Calculated properties

When silicon ditelluride (space group No. 122) is calculated with PET-OMat-S (machine-learned potential), the cell volume per atom is 35.8 A^3/atom.
When Cd₂SeTe (space group No. 160) is calculated with CHGNet 0.3.0+D3(BJ) (machine-learned potential), the cell volume per atom is 31.4 A^3/atom.
We ran SG4 on NiAlP (space group No. 216) and found that its cell volume per atom is 13.3 A^3/atom.
When dhcp Pd (space group P63/mmc) is calculated with MEAM (force field), the cell volume per atom is 14.7 A^3/atom. When Pd (Fm-3m) is measured, the volume is 14.71 Å³/atom (diffraction).
When Cd₂AsCl (space group No. 122) is calculated with r2SCAN, the cell volume per atom is 29.4 A^3/atom.
We ran PET-OMAD-S (machine-learned potential) on Pb₂CdSnTe₄ (space group No. 99) (-2.4% biaxial strain in the (110) plane) and found that its cell volume per atom is 29.9 A^3/atom.
We ran PBEsol on Zr₂CO (space group No. 99) and found that its cell volume per atom is 12.2 A^3/atom.
When Mg₂Hg₂ZnS₅ (space group No. 160) is calculated with r2SCAN+D4, the cell volume per atom is 23.1 A^3/atom.
When RbLaSnBr6 (space group P312) is calculated with r2SCAN, the cell volume per atom is 41.8 A^3/atom.
We ran PET-OMAD-S (machine-learned potential) on Ga₂Si₂O₇ (space group No. 12) and found that its cell volume per atom is 10.4 A^3/atom.
We ran PBEsol on Sr₂SeTe (space group No. 123) and found that its cell volume per atom is 33.0 A^3/atom.
When HfW₂VC₄ (space group No. 123) is calculated with PET-MAD-S 1.6 (machine-learned potential), the cell volume per atom is 10.5 A^3/atom.
When InBNP (space group P3m1) (at 10 GPa) is calculated with r2SCAN, the cell volume per atom is 13.0 A^3/atom.
When RhPt₂Zn (space group No. 12) is calculated with HSEsol, the cell volume per atom is 13.9 A^3/atom.
We ran r2SCAN on V₄FeNi (space group No. 123) (remark: doubtful) and found that its cell volume per atom is 12.8 A^3/atom.
When FeIr₇ (space group No. 225) (at 15 GPa) is calculated with r2SCAN (remark: not the ground state), the cell volume per atom is 13.5 A^3/atom.